Computed values

rVV10 gives alpha-germanium selenide a theoretical energy band gap of 0.83 eV. Experimentally, GeSe (Pnma) has a band gap of 1.0 eV (single crystal, optical absorption). GW (G₀W₀@PBE) predicts that 4H-SiC [P63mc] (-0.75% biaxial strain in the (0001) plane) has a theoretical energy band gap of 3.01 eV. Measurements on unstrained SiC (4H, P63mc) find a band gap of 3.2 eV (scanning tunnelling spectroscopy).